Simulation summary

PBEsol run on ScInO3 in R3c, P = 3 GPa (remark: without LO-TO splitting) finished: highest Γ-point phonon frequency = 639 1/cm
r2SCAN run on TaMoCN in Cm finished: DOS(EF) = 0.119 states/eV per atom
PBEsol run on Ta2Co in I4/mcm (remark: doubtful: it includes the strain energy of another functional's geometry) finished: ΔEf = -0.2 eV per atom
r2SCAN+rVV10 run on α-Ti in P63/mmc finished: average volume per atom = 17 Å³/atom; vs measured: volume 17.66 Å³/atom (diffraction)